Relaxed structures from a DFT study of interstitial Ti in AlF3 (R-3c)

They can include metastable forms and reference structures, such as a clean host or a free molecule. Learned potentials proposed many of the starting structures, and made any amorphous part.

A periodic cell (Al16F48Ti, charge -3, atomic moments summing to 0.7 μB), relaxed in r2SCAN with forces of up to 0.18 eV/Å left:
65
Lattice="-4.884 -8.4593 0 -9.768 0 0 -4.884 -2.8198 -8.323" pbc="T T T"
Al -9.756 -11.25 -8.291
Al -17.028 -7.043 -8.281
F -14.303 -9.928 -7.365
F -13.603 -3.895 -7.293
F -9.312 -9.881 -7.194
F -16.124 -8.11 -7.17
F -11.153 -8.145 -7.223
F -13.707 -7.388 -7.209
F -8.701 -7.359 -7.226
F -6.876 -5.625 -7.222
F -8.691 -3.87 -7.199
F -6.237 -3.163 -7.195
F -11.396 -2.864 -6.972
F -11.62 -5.452 -6.894
Al -14.588 -8.497 -6.283
Al -9.75 -8.406 -6.201
Al -7.3 -4.194 -6.185
Al -12.222 -4.083 -6.031
F -15.69 -9.543 -5.182
F -10.766 -9.418 -5.196
F -13.232 -8.921 -5.209
F -8.32 -8.722 -5.155
F -10.135 -6.913 -5.218
F -5.864 -4.624 -5.199
F -7.716 -2.801 -5.186
F -15.031 -7.098 -5.094
F -13.21 -5.266 -5.121
F -8.307 -5.253 -5.121
F -10.737 -4.322 -4.986
F -12.851 -2.769 -5.03
Al -7.324 -9.827 -4.126
Al -9.758 -5.556 -4.109
Al -4.874 -5.64 -4.109
Al -7.276 -1.38 -4.008
F -6.026 -2.605 -3.574
F -11.777 -8.026 -3.538
F -9.008 -1.832 -3.347
F -6.362 -5.999 -3.153
F -6.825 -8.428 -3.145
F -8.781 -6.732 -3.131
F -11.212 -5.78 -3.109
F -4.344 -4.227 -3.136
F -11.292 -2.521 -3.077
F -13.671 -6.674 -3.046
F -9.262 -4.252 -2.992
F -3.814 -1.59 -3.035
F -7.202 -1.226 -2.172
Al -7.353 -7.095 -2.085
Al -12.168 -6.998 -2.125
Al -9.819 -2.784 -2.072
Al -4.828 -2.777 -2.044
F -10.709 -7.369 -1.221
F -8.334 -8.168 -1.088
F -7.661 -5.688 -1.08
F -3.254 -3.187 -1.079
F -10.263 -1.33 -1.065
F -13.262 -7.974 -1.006
F -6.02 -7.547 -0.987
F -12.396 -5.653 -0.977
F -4.968 -5.508 -1.024
F -10.719 -3.88 -0.977
F -8.534 -2.928 -0.957
Al -6.299 -4.571 -0.568
Ti -6.668 -2.189 -0.511
Al -4.948 -0.19 -0.123

A periodic cell (Al16F48Ti, charge +3, atomic moments summing to 0.9 μB), relaxed in r2SCAN with forces of up to 0.28 eV/Å left:
65
Lattice="-4.884 -8.4593 0 -9.768 0 0 -4.884 -2.8198 -8.323" pbc="T T T"
Al -12.191 -7.047 -8.262
Al -7.372 -7.043 -8.255
Al -9.776 -2.879 -8.259
Ti -4.864 -2.861 -7.884
F -14.24 -9.91 -7.255
F -11.157 -8.178 -7.28
F -13.638 -7.385 -7.251
F -6.908 -5.565 -7.289
F -11.297 -3.221 -7.294
F -9.131 -9.706 -7.186
F -16.121 -8.121 -7.245
F -8.773 -7.279 -7.184
F -11.692 -5.724 -7.181
F -13.675 -4.278 -7.169
F -8.877 -3.96 -7.174
F -6.593 -3.005 -7.106
Al -14.663 -8.476 -6.265
Al -9.748 -8.345 -6.15
Al -12.136 -4.356 -6.15
Al -7.461 -4.261 -6.144
F -12.715 -2.892 -5.254
F -15.672 -9.569 -5.19
F -10.71 -9.561 -5.22
F -13.222 -8.805 -5.18
F -15.103 -7.069 -5.172
F -5.926 -4.52 -5.217
F -8.315 -8.734 -5.063
F -10.301 -7.031 -5.121
F -8.326 -5.42 -5.133
F -10.715 -4.515 -5.123
F -13.17 -5.399 -5.05
F -7.865 -2.857 -5.023
Al -12.126 -9.848 -4.218
Al -4.973 -5.601 -4.211
Al -12.237 -1.533 -4.229
Al -9.773 -5.655 -4.127
F -6.565 -8.505 -3.061
F -11.777 -8.399 -3.146
F -13.841 -7.009 -3.057
F -8.836 -6.812 -3.086
F -6.39 -6.02 -3.118
F -11.239 -5.887 -3.082
F -9.246 -4.276 -3.081
F -4.519 -4.305 -3.082
F -11.159 -2.557 -3.147
F -6.344 -2.422 -3.082
F -3.808 -1.79 -3.091
F -8.922 -1.462 -3.061
Al -14.652 -8.478 -2.376
Al -4.893 -2.839 -2.052
Al -12.047 -7.01 -2.027
Al -7.464 -6.962 -2.023
Al -9.816 -3.011 -2.032
F -13.231 -8.237 -1.17
F -10.271 -1.357 -1.164
F -5.796 -7.412 -1.148
F -8.269 -8.161 -1.004
F -10.714 -7.395 -0.996
F -12.682 -5.717 -0.995
F -7.795 -5.616 -0.988
F -10.808 -3.963 -0.985
F -5.934 -3.888 -1.029
F -3.46 -3.212 -1.036
F -8.376 -3.108 -1.004
F -5.284 -1.41 -1.035

A periodic cell (Al16F48Ti, charge +4), relaxed in HSE06 with forces of up to 0.14 eV/Å left:
65
Lattice="-4.884 -8.4593 0 -9.768 0 0 -4.884 -2.8198 -8.323" pbc="T T T"
Al -12.141 -7.06 -8.289
Al -9.808 -2.83 -8.299
F -11.081 -8.25 -7.362
Ti -5.336 -3.56 -7.383
F -16.074 -8.005 -7.295
F -13.558 -7.415 -7.254
F -6.761 -5.14 -7.331
F -11.311 -3.235 -7.326
F -9.446 -10.455 -7.179
F -14.281 -9.908 -7.226
F -8.71 -7.464 -7.243
F -11.598 -5.781 -7.161
F -13.57 -4.436 -7.177
F -9.009 -3.996 -7.181
F -6.923 -2.743 -7.05
Al -14.651 -8.435 -6.272
Al -9.782 -8.42 -6.178
Al -12.002 -4.388 -6.14
Al -7.702 -4.132 -6.072
F -5.747 -4.208 -5.471
F -10.788 -9.579 -5.252
F -15.086 -6.922 -5.291
F -15.691 -9.479 -5.197
F -8.358 -8.918 -5.218
F -10.228 -7.07 -5.166
F -12.6 -2.957 -5.224
F -13.266 -8.803 -5.136
F -8.241 -5.457 -5.127
F -10.593 -4.555 -5.121
F -13.096 -5.382 -5.02
F -7.986 -2.853 -4.885
Al -12.159 -9.802 -4.169
Al -4.9 -5.593 -4.201
Al -12.194 -1.552 -4.232
Al -9.732 -5.739 -4.103
F -11.74 -8.392 -3.169
F -6.394 -5.943 -3.239
F -13.861 -6.978 -3.095
F -8.771 -6.879 -3.121
F -11.206 -5.938 -3.105
F -9.217 -4.342 -3.066
F -4.531 -4.239 -3.138
F -11.112 -2.536 -3.116
F -6.351 -2.402 -3.097
F -3.768 -1.779 -3.101
F -6.519 -8.492 -3.014
F -8.971 -1.417 -2.904
Al -14.649 -8.358 -2.179
Al -9.745 -3.024 -2.085
Al -4.889 -2.792 -2.069
Al -12.052 -7.049 -2.043
Al -7.405 -6.941 -2.028
F -13.197 -8.167 -1.185
F -5.832 -7.262 -1.16
F -12.684 -5.694 -1.097
F -7.793 -5.564 -1.054
F -5.912 -3.859 -1.06
F -5.276 -1.357 -1.086
F -8.273 -8.107 -0.979
F -10.713 -7.331 -0.997
F -10.811 -3.84 -0.981
F -3.471 -3.178 -0.984
F -8.368 -3.09 -0.997
F -10.29 -1.222 -0.902
Al -12.271 -4.316 -0.061

A periodic cell (Al16F48Ti, charge +3, net moment 1 μB), relaxed in HSE06:
65
Lattice="-4.884 -8.4593 0 -9.768 0 0 -4.884 -2.8198 -8.323" pbc="T T T"
Al -14.696 -11.261 -8.313
Al -9.743 -11.245 -8.311
Al -17.079 -7.093 -8.304
Al -12.185 -7.053 -8.304
F -13.65 -7.407 -7.368
F -14.211 -9.889 -7.259
F -9.311 -9.867 -7.3
F -16.091 -8.15 -7.293
F -11.188 -8.151 -7.341
F -8.75 -7.361 -7.264
F -11.813 -5.62 -7.34
F -13.68 -3.896 -7.265
F -8.804 -3.915 -7.254
F -11.223 -3.14 -7.3
F -6.319 -3.113 -7.252
F -6.847 -5.673 -7.239
Al -7.331 -4.239 -6.414
Al -14.671 -8.451 -6.283
Al -9.751 -8.49 -6.29
Al -12.207 -4.203 -6.283
F -10.812 -9.56 -5.234
F -15.649 -9.489 -5.195
F -8.365 -8.803 -5.202
F -13.231 -8.74 -5.228
F -10.253 -7.112 -5.244
F -15.056 -6.989 -5.239
F -13.179 -5.295 -5.223
F -10.751 -4.61 -5.239
F -12.605 -2.832 -5.203
F -8.274 -5.261 -5.069
F -7.74 -2.914 -5.062
F -6.014 -4.508 -5.032
Al -17.093 -9.862 -4.207
Al -12.219 -9.683 -4.196
Al -9.932 -5.778 -4.207
Al -14.496 -5.695 -4.173
Ti -7.403 -4.184 -3.469
F -6.362 -5.897 -3.165
F -8.706 -1.826 -3.152
F -11.749 -8.444 -3.084
F -6.916 -8.442 -3.141
F -13.659 -6.769 -3.087
F -8.77 -6.681 -3.142
F -11.263 -5.967 -3.108
F -9.337 -4.26 -3.138
F -4.474 -4.25 -3.112
F -11.182 -2.465 -3.135
F -6.326 -2.546 -3.136
F -3.865 -1.767 -3.132
Al -7.364 -7.157 -2.035
Al -12.221 -7.049 -2.008
Al -4.745 -2.801 -2.008
Al -9.864 -2.729 -2.015
F -7.711 -5.566 -1.215
F -8.27 -3.225 -1.243
F -5.903 -7.377 -1.052
F -5.886 -3.879 -1.101
F -5.295 -1.407 -1.053
F -13.209 -8.153 -1.033
F -8.351 -8.142 -0.997
F -10.765 -7.353 -1.034
F -12.665 -5.63 -1.036
F -10.752 -3.889 -1.031
F -3.371 -3.131 -0.993
F -10.213 -1.371 -1.004

A periodic cell (Al16F48Ti, charge +2, net moment 2 μB), relaxed in HSE06 with forces of up to 0.15 eV/Å left:
65
Lattice="-4.884 -8.4593 0 -9.768 0 0 -4.884 -2.8198 -8.323" pbc="T T T"
Al -19.509 -11.262 -8.314
Al -14.682 -11.263 -8.315
Al -17.093 -7.081 -8.315
Al -12.208 -7.05 -8.29
F -14.212 -9.882 -7.274
F -9.322 -9.868 -7.294
F -16.094 -8.144 -7.296
F -11.182 -8.123 -7.321
F -13.653 -7.408 -7.326
F -8.756 -7.368 -7.274
F -6.883 -5.658 -7.27
F -11.802 -5.622 -7.322
F -13.665 -3.899 -7.271
F -8.784 -3.898 -7.271
F -11.218 -3.138 -7.297
F -6.312 -3.134 -7.27
Al -7.328 -4.231 -6.368
Al -14.673 -8.466 -6.274
Al -9.752 -8.474 -6.273
Al -12.206 -4.207 -6.274
F -15.656 -9.515 -5.204
F -10.799 -9.529 -5.235
F -13.232 -8.761 -5.223
F -8.35 -8.799 -5.206
F -10.215 -7.079 -5.222
F -15.062 -7.03 -5.238
F -13.18 -5.305 -5.22
F -10.768 -4.587 -5.238
F -12.625 -2.83 -5.205
F -8.312 -5.255 -5.13
F -5.948 -4.572 -5.126
F -7.722 -2.863 -5.126
Al -17.095 -9.869 -4.198
Al -12.214 -9.731 -4.192
Al -14.529 -5.707 -4.192
Al -9.889 -5.71 -4.194
Ti -7.329 -4.229 -3.422
F -6.917 -8.468 -3.131
F -11.762 -8.43 -3.111
F -13.63 -6.751 -3.111
F -8.735 -6.649 -3.137
F -11.241 -5.971 -3.113
F -6.283 -6.02 -3.123
F -9.399 -4.237 -3.124
F -4.526 -4.239 -3.135
F -11.203 -2.464 -3.129
F -6.301 -2.433 -3.118
F -8.722 -1.796 -3.135
F -3.862 -1.757 -3.131
Al -7.334 -7.145 -2.043
Al -12.211 -7.05 -2.033
Al -9.847 -2.764 -2.043
Al -4.798 -2.779 -2.041
F -7.695 -5.61 -1.127
F -5.939 -3.86 -1.119
F -8.335 -3.22 -1.13
F -13.204 -8.145 -1.037
F -8.35 -8.137 -1.02
F -10.763 -7.359 -1.038
F -5.893 -7.401 -1.034
F -12.662 -5.639 -1.04
F -10.787 -3.886 -1.035
F -3.426 -3.158 -1.02
F -10.201 -1.39 -1.017
F -5.298 -1.401 -1.036

A periodic cell (Al16F48Ti, charge +1, net moment 3 μB), relaxed in HSE06 with forces of up to 0.14 eV/Å left:
65
Lattice="-4.884 -8.4593 0 -9.768 0 0 -4.884 -2.8198 -8.323" pbc="T T T"
Al -14.667 -11.262 -8.312
Al -7.334 -7.069 -8.311
Al -14.631 -2.817 -8.312
F -14.218 -9.871 -7.256
F -9.341 -9.871 -7.287
F -16.088 -8.125 -7.287
F -11.191 -8.123 -7.325
F -13.65 -7.396 -7.326
F -8.761 -7.379 -7.256
F -6.873 -5.655 -7.277
F -11.791 -5.629 -7.326
F -13.651 -3.898 -7.256
F -8.788 -3.911 -7.279
F -11.204 -3.153 -7.288
F -6.321 -3.125 -7.28
Al -7.327 -4.229 -6.368
Al -9.781 -8.473 -6.258
Al -14.657 -8.441 -6.257
Al -12.193 -4.234 -6.258
F -15.657 -9.499 -5.199
F -10.807 -9.537 -5.227
F -8.363 -8.809 -5.201
F -13.226 -8.648 -5.178
F -10.315 -7.128 -5.179
F -15.067 -7.019 -5.227
F -8.431 -5.506 -5.204
F -13.087 -5.369 -5.177
F -10.757 -4.591 -5.227
F -5.669 -4.546 -5.202
F -12.608 -2.838 -5.2
F -7.876 -2.635 -5.206
Al -17.094 -9.869 -4.187
Al -12.24 -9.715 -4.176
Al -14.504 -5.69 -4.175
Al -9.888 -5.742 -4.175
Ti -7.327 -4.229 -3.818
F -6.294 -6.013 -3.152
F -6.933 -8.463 -3.127
F -11.743 -8.427 -3.082
F -13.637 -6.768 -3.084
F -8.797 -6.714 -3.082
F -11.254 -5.957 -3.085
F -4.439 -4.26 -3.082
F -9.39 -4.236 -3.148
F -11.191 -2.456 -3.126
F -6.3 -2.441 -3.15
F -3.859 -1.772 -3.128
F -8.743 -1.716 -3.083
Al -7.335 -7.102 -2.057
Al -9.81 -2.786 -2.057
Al -4.835 -2.8 -2.057
Al -12.211 -7.05 -2.018
F -5.882 -7.41 -1.052
F -7.713 -5.636 -1.086
F -10.803 -3.89 -1.052
F -5.915 -3.86 -1.086
F -8.352 -3.193 -1.087
F -5.296 -1.387 -1.052
F -13.196 -8.148 -1.013
F -8.33 -8.129 -1.001
F -10.766 -7.352 -1.014
F -12.668 -5.646 -1.015
F -3.446 -3.148 -1.003
F -10.202 -1.41 -1.003
Al -7.326 -4.23 -0.006

A periodic cell (Al16F48Ti, net moment 2 μB), relaxed in HSE06 with forces of up to 0.23 eV/Å left:
65
Lattice="-4.884 -8.4593 0 -9.768 0 0 -4.884 -2.8198 -8.323" pbc="T T T"
F -6.747 -5.669 -7.481
F -8.866 -4.016 -7.489
F -6.368 -3.007 -7.479
F -9.348 -9.858 -7.31
F -16.075 -8.125 -7.31
F -11.191 -8.117 -7.332
F -13.644 -7.4 -7.333
F -11.796 -5.635 -7.33
F -11.21 -3.168 -7.313
F -14.237 -9.877 -7.23
F -8.752 -7.391 -7.233
F -13.642 -3.881 -7.231
Al -7.331 -4.229 -6.604
Al -9.817 -8.489 -6.244
Al -14.654 -8.403 -6.245
Al -12.158 -4.257 -6.244
F -10.896 -9.573 -5.258
F -15.052 -6.927 -5.259
F -10.679 -4.65 -5.259
F -15.678 -9.423 -5.189
F -8.419 -8.868 -5.192
F -12.528 -2.858 -5.19
F -13.236 -8.532 -5.135
F -10.414 -7.198 -5.135
F -12.98 -5.415 -5.132
F -5.333 -4.325 -4.962
F -8.399 -5.923 -4.948
F -8.252 -2.451 -4.949
Al -17.094 -9.868 -4.188
Ti -7.327 -4.23 -4.177
Al -12.299 -9.677 -4.123
Al -9.888 -5.814 -4.125
Al -14.444 -5.658 -4.126
F -6.327 -5.976 -3.187
F -9.34 -4.222 -3.189
F -6.315 -2.491 -3.19
F -3.847 -1.836 -3.152
F -11.687 -8.402 -3.068
F -6.994 -8.441 -3.149
F -13.646 -6.824 -3.068
F -11.301 -5.918 -3.07
F -11.14 -2.412 -3.148
F -8.944 -6.77 -2.867
F -4.323 -4.355 -2.876
F -8.719 -1.559 -2.868
Al -7.344 -7.072 -2.071
Al -9.779 -2.793 -2.07
Al -4.856 -2.821 -2.072
Al -12.211 -7.048 -2.013
F -5.81 -7.395 -1.176
F -10.825 -3.96 -1.176
F -5.345 -1.331 -1.181
F -7.678 -5.635 -1.065
F -5.929 -3.83 -1.062
F -8.366 -3.218 -1.064
F -13.155 -8.162 -0.991
F -8.293 -8.109 -0.967
F -10.774 -7.308 -0.991
F -12.705 -5.672 -0.993
F -3.48 -3.128 -0.973
F -10.202 -1.451 -0.968
Al -14.618 -8.451 -0.022
Al -9.793 -8.433 -0.025
Al -12.22 -4.263 -0.022
Al -7.326 -4.229 -0.01

A periodic cell (Al16F48Ti, charge -4, net moment 2 μB), relaxed in HSE06 with forces of up to 0.21 eV/Å left:
65
Lattice="-4.884 -8.4593 0 -9.768 0 0 -4.884 -2.8198 -8.323" pbc="T T T"
Al -17.019 -7.052 -8.26
F -13.483 -3.867 -7.488
F -14.298 -9.993 -7.267
F -8.517 -3.923 -7.34
F -6.129 -3.32 -7.257
F -9.504 -9.897 -7.183
F -16.074 -8.088 -7.19
F -13.677 -7.492 -7.222
F -8.683 -7.431 -7.206
F -6.839 -5.696 -7.163
F -11.189 -8.095 -7.129
F -16.84 -10.431 -6.991
F -11.785 -5.414 -6.78
Al -11.728 -3.635 -6.524
Al -14.591 -8.515 -6.251
Al -9.757 -8.453 -6.168
Al -7.238 -4.218 -6.197
F -7.629 -2.768 -5.302
F -8.329 -8.824 -5.16
F -10.094 -6.927 -5.237
F -15.627 -9.535 -5.077
F -10.75 -9.444 -5.115
F -13.221 -8.889 -5.145
F -15.067 -7.124 -5.095
F -8.265 -5.256 -5.138
F -5.883 -4.609 -5.13
F -10.495 -4.201 -5.146
F -13.253 -5.343 -4.994
F -12.618 -2.961 -5.022
Al -9.768 -5.527 -4.194
Al -12.204 -1.481 -4.154
Al -14.615 -5.649 -4.093
Al -7.314 -1.361 -3.958
F -11.707 -8.042 -3.503
F -8.986 -2.015 -3.464
F -6.189 -2.605 -3.412
F -8.788 -6.718 -3.158
F -11.217 -5.769 -3.198
F -6.927 -8.499 -3.135
F -6.355 -6.064 -3.137
F -3.843 -1.728 -3.109
F -13.688 -6.719 -3.004
F -9.289 -4.333 -2.982
F -4.5 -4.224 -2.997
F -11.278 -2.539 -3.012
Al -7.387 -7.121 -2.103
Al -12.148 -6.974 -2.146
Al -9.768 -2.834 -2.096
F -7.453 -1.152 -2.108
Al -4.884 -2.71 -1.945
F -10.731 -7.41 -1.227
F -10.088 -1.33 -1.168
F -8.412 -8.156 -1.11
F -7.635 -5.701 -1.074
F -12.363 -5.574 -1.057
F -8.448 -3.138 -1.058
F -13.279 -7.808 -0.983
F -6.071 -7.619 -1
F -3.314 -3.173 -0.983
F -5.024 -5.529 -0.92
F -10.722 -3.813 -0.945
Al -6.327 -4.573 -0.464
Ti -6.781 -2.106 -0.434
Al -4.971 -0.29 -0.091
Al -14.595 -8.428 -0.015

A periodic cell (Al16F48Ti, charge -1, net moment 1 μB), relaxed in HSE06 with forces of up to 0.19 eV/Å left:
65
Lattice="-4.884 -8.4593 0 -9.768 0 0 -4.884 -2.8198 -8.323" pbc="T T T"
Ti -7.33 -4.484 -8.316
Al -16.974 -7.077 -8.249
F -9.089 -3.998 -7.471
F -6.299 -2.927 -7.472
F -9.284 -9.813 -7.364
F -8.82 -7.462 -7.389
F -13.651 -7.439 -7.392
F -11.355 -3.072 -7.37
F -14.22 -9.926 -7.302
F -16.016 -8.294 -7.331
F -11.219 -8.097 -7.314
F -11.84 -5.617 -7.318
F -13.691 -3.871 -7.287
Al -14.595 -8.502 -6.263
Al -9.783 -8.456 -6.278
Al -12.239 -4.204 -6.279
Al -7.117 -5.47 -6.132
F -8.415 -8.951 -5.261
F -13.156 -8.741 -5.265
F -7.25 -6.949 -5.306
F -15.635 -9.499 -5.174
F -10.783 -9.501 -5.245
F -14.742 -7.048 -5.232
F -10.16 -7.031 -5.238
F -13.169 -5.247 -5.172
F -8.538 -5.032 -5.186
F -10.85 -4.545 -5.235
F -12.615 -2.819 -5.217
F -7.868 -2.706 -5.229
F -5.846 -4.669 -5.146
Al -7.366 -1.444 -4.257
Al -7.341 -9.862 -4.206
Al -9.815 -5.606 -4.194
Al -14.573 -5.649 -4.134
F -11.803 -8.457 -3.163
F -11.232 -5.974 -3.183
F -9.365 -4.205 -3.16
F -6.371 -2.513 -3.2
F -3.926 -1.732 -3.205
F -6.97 -8.477 -3.132
F -13.63 -6.706 -3.076
F -8.789 -6.658 -3.105
F -6.267 -5.986 -3.126
F -4.462 -4.222 -3.119
F -11.226 -2.441 -3.114
F -8.79 -1.671 -3.086
Al -4.972 -2.771 -2.178
Al -12.19 -7.044 -2.116
Al -7.319 -7.032 -2.144
Al -9.746 -2.834 -2.141
F -5.814 -7.396 -1.206
F -10.711 -3.996 -1.192
F -3.548 -3.049 -1.187
F -5.45 -1.299 -1.231
F -13.164 -8.139 -1.059
F -10.741 -7.3 -1.107
F -12.588 -5.619 -1.069
F -7.702 -5.65 -1.077
F -5.922 -3.834 -1.071
F -8.329 -3.15 -1.082
F -8.317 -8.143 -1.05
F -10.221 -1.444 -1.017
Al -14.601 -8.372 -0.029
Al -9.893 -8.429 -0.049
Al -7.328 -4.221 -0.038

A periodic cell (Al16F48Ti, charge -1, net moment 3 μB), relaxed in HSE06:
65
Lattice="-4.884 -8.4593 0 -9.768 0 0 -4.884 -2.8198 -8.323" pbc="T T T"
Al -17.005 -7.062 -8.287
F -9.13 -4.008 -7.454
F -9.255 -9.795 -7.372
F -13.648 -7.438 -7.389
F -8.812 -7.446 -7.382
F -11.376 -3.061 -7.372
F -6.259 -2.887 -7.423
F -14.238 -9.922 -7.307
F -16.026 -8.254 -7.34
F -11.211 -8.093 -7.314
F -11.838 -5.615 -7.32
F -13.687 -3.872 -7.286
Al -14.605 -8.502 -6.273
Al -9.777 -8.457 -6.276
Al -12.239 -4.202 -6.279
Al -7.134 -5.526 -6.141
F -10.786 -9.497 -5.25
F -13.167 -8.754 -5.272
F -7.262 -6.972 -5.28
F -15.647 -9.496 -5.185
F -8.43 -8.964 -5.239
F -14.753 -7.051 -5.238
F -10.155 -7.029 -5.237
F -13.175 -5.249 -5.179
F -8.532 -5.032 -5.204
F -5.863 -4.696 -5.191
F -10.849 -4.548 -5.235
F -12.616 -2.825 -5.205
F -7.857 -2.715 -5.228
Al -7.364 -1.45 -4.262
Al -7.339 -9.865 -4.2
Al -9.808 -5.601 -4.196
Al -14.58 -5.651 -4.147
F -11.804 -8.458 -3.17
F -11.227 -5.974 -3.187
F -9.373 -4.204 -3.153
F -6.356 -2.509 -3.2
F -3.898 -1.749 -3.165
F -6.965 -8.48 -3.12
F -13.63 -6.701 -3.084
F -8.784 -6.652 -3.102
F -6.268 -5.982 -3.129
F -4.474 -4.22 -3.14
F -11.216 -2.444 -3.119
F -8.78 -1.682 -3.094
Al -4.966 -2.787 -2.165
Al -12.187 -7.047 -2.124
Al -7.316 -7.028 -2.141
Al -9.75 -2.822 -2.132
F -5.818 -7.38 -1.193
F -10.72 -3.978 -1.163
F -5.439 -1.313 -1.227
F -13.159 -8.13 -1.063
F -10.738 -7.312 -1.117
F -7.706 -5.651 -1.074
F -12.591 -5.62 -1.08
F -5.93 -3.846 -1.076
F -8.332 -3.152 -1.08
F -3.55 -3.117 -1.149
F -8.309 -8.15 -1.039
F -10.186 -1.407 -1.043
Al -14.593 -8.364 -0.023
Al -9.904 -8.439 -0.04
Al -7.331 -4.222 -0.035
Ti -2.417 -1.595 -0.025

A periodic cell (Al16F48Ti, charge +1, net moment 1 μB), relaxed in HSE06:
65
Lattice="-4.884 -8.4593 0 -9.768 0 0 -4.884 -2.8198 -8.323" pbc="T T T"
Al -12.212 -7.05 -8.321
F -6.775 -5.672 -7.409
F -8.867 -3.989 -7.409
F -6.351 -3.013 -7.407
F -9.338 -9.852 -7.307
F -16.078 -8.13 -7.306
F -11.187 -8.117 -7.318
F -13.65 -7.405 -7.322
F -11.8 -5.631 -7.317
F -11.219 -3.163 -7.311
F -14.23 -9.892 -7.225
F -8.744 -7.373 -7.229
F -13.663 -3.881 -7.223
Al -7.333 -4.217 -6.64
Al -9.798 -8.481 -6.245
Al -14.66 -8.423 -6.247
Al -12.174 -4.246 -6.244
F -10.861 -9.568 -5.237
F -15.669 -9.453 -5.185
F -8.399 -8.844 -5.188
F -15.063 -6.965 -5.236
F -10.699 -4.623 -5.239
F -12.559 -2.854 -5.186
F -13.235 -8.569 -5.143
F -10.375 -7.176 -5.137
F -13.012 -5.399 -5.133
F -8.41 -5.747 -5.025
F -5.474 -4.447 -5.041
F -8.098 -2.525 -5.023
Al -17.096 -9.87 -4.18
Ti -7.317 -4.225 -4.208
Al -12.277 -9.661 -4.137
Al -9.905 -5.796 -4.131
Al -14.441 -5.693 -4.128
F -6.368 -5.938 -3.208
F -9.269 -4.201 -3.207
F -6.346 -2.558 -3.207
F -11.679 -8.41 -3.062
F -6.98 -8.441 -3.135
F -13.65 -6.833 -3.059
F -11.293 -5.909 -3.063
F -11.148 -2.43 -3.135
F -3.867 -1.827 -3.146
F -8.903 -6.743 -2.933
F -4.369 -4.337 -2.941
F -8.716 -1.605 -2.935
Al -7.349 -7.08 -2.056
Al -9.785 -2.78 -2.052
Al -4.847 -2.826 -2.055
Al -12.207 -7.048 -2.007
F -5.34 -1.349 -1.151
F -5.825 -7.391 -1.147
F -7.691 -5.638 -1.062
F -10.812 -3.946 -1.143
F -5.922 -3.84 -1.058
F -8.363 -3.205 -1.06
F -13.147 -8.172 -0.997
F -8.308 -8.125 -0.966
F -10.763 -7.298 -1
F -12.712 -5.669 -1.001
F -3.46 -3.131 -0.973
F -10.21 -1.428 -0.966
Al -14.602 -8.437 -0.019
Al -9.812 -8.427 -0.022
Al -12.218 -4.277 -0.019

A periodic cell (Al16F48Ti, charge +3, net moment 1 μB), relaxed in DD-RSH-CAM with forces of up to 0.13 eV/Å left:
65
Lattice="-4.884 -8.4593 0 -9.768 0 0 -4.884 -2.8198 -8.323" pbc="T T T"
Al -14.696 -11.266 -8.318
Al -19.51 -11.244 -8.32
Al -17.078 -7.094 -8.308
Al -12.19 -7.055 -8.292
F -13.596 -7.509 -7.352
F -14.347 -9.895 -7.25
F -9.444 -9.86 -7.309
F -16.031 -8.047 -7.298
F -11.132 -8.042 -7.321
F -8.691 -7.468 -7.27
F -11.937 -5.63 -7.32
F -13.611 -3.78 -7.263
F -8.739 -3.824 -7.267
F -11.157 -3.267 -7.31
F -6.267 -3.214 -7.277
F -6.958 -5.672 -7.246
Al -7.324 -4.237 -6.411
Al -9.747 -8.488 -6.285
Al -14.679 -8.449 -6.276
Al -12.204 -4.205 -6.274
F -10.859 -9.467 -5.229
F -15.714 -9.377 -5.185
F -8.421 -8.918 -5.204
F -13.298 -8.849 -5.22
F -10.108 -7.104 -5.233
F -14.961 -6.981 -5.235
F -13.252 -5.177 -5.21
F -10.799 -4.704 -5.232
F -12.465 -2.828 -5.203
F -8.304 -5.172 -5.059
F -7.652 -2.905 -5.085
F -6.046 -4.561 -5.04
Al -17.092 -9.862 -4.198
Al -12.223 -9.697 -4.207
Al -9.91 -5.771 -4.197
Al -14.518 -5.677 -4.172
Ti -7.405 -4.153 -3.472
F -6.38 -5.904 -3.183
F -6.311 -2.529 -3.154
F -8.63 -1.966 -3.161
F -11.876 -8.463 -3.083
F -7.04 -8.436 -3.137
F -13.619 -6.665 -3.09
F -8.722 -6.581 -3.126
F -11.203 -6.067 -3.113
F -9.357 -4.265 -3.139
F -4.585 -4.258 -3.093
F -11.111 -2.366 -3.132
F -3.811 -1.88 -3.136
Al -7.369 -7.139 -2.035
Al -12.223 -7.049 -2.021
Al -4.755 -2.812 -2.011
Al -9.851 -2.747 -2.016
F -7.607 -5.572 -1.187
F -8.319 -3.316 -1.232
F -5.948 -7.471 -1.074
F -5.952 -3.784 -1.097
F -5.187 -1.403 -1.074
F -13.265 -8.045 -1.035
F -8.406 -8.025 -0.991
F -10.829 -7.461 -1.039
F -12.546 -5.631 -1.044
F -10.805 -3.808 -1.038
F -3.441 -3.234 -0.99
F -10.069 -1.384 -1.009
